- PbBiO₂F (P222₁, No. 17): PBEsol magnetic moment 0.00 μB/atom
- Ti₄B₄CN (R3̄m, No. 166): r2SCAN volume per atom 9.1 Å^3/atom
- LaTh₃C₃N (Pm3̄m, No. 221): PBE ΔH_f -0.47 eV per atom
- brannerite-type ZnV2O6 (C2/m): HSE06 calculated minimum vertical gap between the valence and conduction bands 3.85 eV [experiment: smallest direct gap = 2.6 eV (powder, diffuse reflectance)]
- DyThSbO2 (P4/nmm): r2SCAN (remark: 4f levels left out) calculated band gap 0.53 eV
- La₂CCl (R3̄m, No. 166): r2SCAN ρ(300 K) 47.0 micro-ohm cm
- Li₃In (Fm3̄m, No. 225): r2SCAN ΔH_f -0.29 eV per atom
- Os₂AlSi (P4/mmm, No. 123): r2SCAN calculated band gap 0.00 eV